First-principles data

1. ordered In$_{0.75}$Ga$_{0.25}$Sb$_{0.75}$P$_{0.25}$ in R3m, rhombohedral: PET-MAD-S 1.6 (machine-learned potential) bulk elastic modulus 48 GPa
2. ordered Ge$_{0.75}$Si$_{0.25}$O$_2$ in Cmmm, orthorhombic, N$_{O}$ (site 3 of 3), substitution level 1/16: r2SCAN meta-GGA substitution energy 4.3 eV
3. LuOBiS$_2$ in P4/nmm, tetragonal: PBE+D3(BJ) volume per atom 21 Å3/atom
4. LiZnP in F-43m: DFT (PBE) a-axis lattice constant 5.749 Å, mass density 3.610 g cm⁻³, average nearest-neighbor distance 2.490 Å, mean bond length at the P site for 8-fold coordination 2.490 Å [observed: a = 5.751 Å (powder, X-ray diffraction)]
5. spinel magnesium thioaluminate: r2SCAN meta-GGA a-axis lattice constant 10.17 Å
6. W3MoN4 in P-6m2, F substituting for N (next to 6 W), 1 in 12: r2SCAN meta-GGA a-axis lattice constant 5.737 Å, c 2.940 Å, average distance from the dopant site to its 6 nearest neighbors 2.386 Å, relative change in mean atomic volume 2.390 %
7. half-Heusler magnesium silver antimonide: DFT-LDA DOS near E$_F$ (about ±0.4 eV) 0.147 states/eV per atom
8. SnO, sheet: r2SCAN+D3(BJ) EA 2.4 eV
9. InTe (indium monotelluride) in R3m, rhombohedral, free-standing 2D crystal, 1L: revPBE+D3(BJ) (remark: doubtful: it includes the strain energy of another functional's geometry) ΔH$_f$ -0.1 eV atom⁻¹
10. (11-20)-oriented ordered AlP$_{0.5}$As$_{0.5}$ surface in R3m, rhombohedral, slab thickness = 11.8 Å: HSEsol theoretical smallest direct gap 2.148 eV
11. RuNiGe2 in P21, (100) surface, 14.3 Å film: DFT-LDA electron work function 4.6 eV
12. Zr2NC in R-3m, (11-20) surface, 8.2 Å film: DFT (PBEsol) average nearest-neighbor distance 2.203 Å, slab thickness between the outermost nuclei 6.477 Å, shortest interatomic distance d$_{min}$ 2.157 Å
13. smithsonite (zinc carbonate) in R-3c, rhombohedral: PBE+D3(BJ) volume per atom 10 Å3/atom [observed: volume 9.39 Å³/atom (diffraction)]
14. (11-20)-oriented ordered LiTa$_{0.5}$Nb$_{0.5}$O$_3$ surface in R-3, rhombohedral, slab thickness = 5.2 Å: MACE-MPA-0 (machine-learned potential) (remark: doubtful: the cells may differ in a second way, such as a distortion that only some of them made, so their differences needn't come from the stated change) surface formation energy 0.7 J/m2
15. PbGe in F-43m, cubic: DFT (PBEsol) a-axis lattice constant 6.322 Å
16. ordered Zn$_{0.25}$Cd$_{0.75}$S in P-43m, cubic: DFT (PBEsol) Voigt–Reuss–Hill shear modulus 20.58 GPa, Hill Young's modulus E$_H$ 55.89 GPa, E$_{mix}$ (ref. CdS and ZnS, both F-43m) 9.933 meV per atom, ν$_H$ 0.358, polycrystalline longitudinal sound velocity 4.430 km s⁻¹, isotropic aggregate V$_S$ 2.085 km s⁻¹
17. blue gold (AuIn$_2$), Ag$_{Au}$, 25% Ag substitution: DFT (PBEsol) DOS near E$_F$ (about ±0.4 eV) 0.326 states/eV per atom
18. AuAlS$_2$ in P6$_3$/mmc, hexagonal, Cd$_{Au}$, 12.5% Cd substitution: DFT (PBE) a-axis lattice constant 3.579 Å, c 14.40 Å, average distance from the dopant site to its 2 nearest neighbors 2.551 Å, relative change in mean atomic volume 0.626 %
19. PbMgSeTe in R3m, (11-20) surface, 8.5 Å film: DFT-LDA theoretical smallest direct gap 1.693 eV
20. ordered In$_{0.2}$Ga$_{0.4}$Al$_{0.4}$As in Imm2, orthorhombic, Fe$_{Ga}$ (site 2 of 2), substitution level 1/6: PET-OMat-S (machine-learned potential) substitution energy 1.8 eV
21. ferroelectric LiTaO3 in R3c, Zr substituting for Ta, 1 in 8: DFT (PBE) net spin magnetization integrated over the cell 0.999 Bohr magnetons, largest on-site spin moment 0.074 Bohr magnetons
22. HfSiC2 in Cm, Sc substituting for Hf (site 1 of 2), under -1.5% of biaxial strain in the (11-20) plane (on the ordered crystal's own axes), 1 in 8: DFT (PBE) a-axis lattice constant 5.685 Å, b 3.365 Å, c 10.87 Å, average distance from the dopant site to its 4 nearest neighbors 2.148 Å, relative change in mean atomic volume -0.161 %
23. Mg3Cd in P63/mmc: r2SCAN meta-GGA (remark: doubtful: it includes the strain energy of another functional's geometry) ΔH$_f$ -0.1 eV atom⁻¹ [observed: formation enthalpy -22.6 kJ/mol for Mg3Cd (298 K)]
24. YAlO3 in R-3c, (11-20) surface, 8.0 Å film: r2SCAN meta-GGA surface formation energy 1.5 J/m2
25. Pt4Pd in C2/m: r2SCAN meta-GGA (remark: doubtful) DOS near E$_F$ (about ±0.4 eV) 1.504 states/eV per atom
26. Mg (magnesium) in Fm-3m, cubic, neutral H$_{i}$, 36-atom simulation cell: LAK DOS near E$_F$ (about ±0.4 eV) 0.404 states/eV per atom
27. (001)-oriented MoCo$_2$B$_4$ surface in Immm, orthorhombic, slab thickness = 12.3 Å: DFT (PBEsol) DOS near E$_F$ (about ±0.2 eV) 0.412 states/eV per atom
28. tetrataenite (NiFe), (101) surface, slab thickness = 8.2 Å: DFT-LDA total magnetic moment per atom 1.7 μB per atom
29. LiGa$_3$ in Pm-3m, cubic, Hf$_{Li}$, substitution level 1/8: DFT-LDA DOS near E$_F$ (about ±0.4 eV) 0.349 states/eV per atom
30. In2SeS, sheet: vdW-DF-cx (remark: doubtful) ionization potential (IP) 6.3 eV
31. ordered MoSe$_{1.25}$S$_{0.75}$ in Cm, monoclinic, neutral v$_{Se}$ (site 2 of 5), 24-atom supercell, elemental reference states: PET-OMat-S (machine-learned potential) (remark: doubtful: it includes the strain energy of another functional's geometry) ΔE$_f$ 2.6 eV
32. BeZnO$_2$ in I-42d, tetragonal, Au$_{Be}$, substitution level 1/8: DFT (PBE) net spin magnetization integrated over the cell 1 Bohr magnetons, largest on-site spin moment 0.233 Bohr magnetons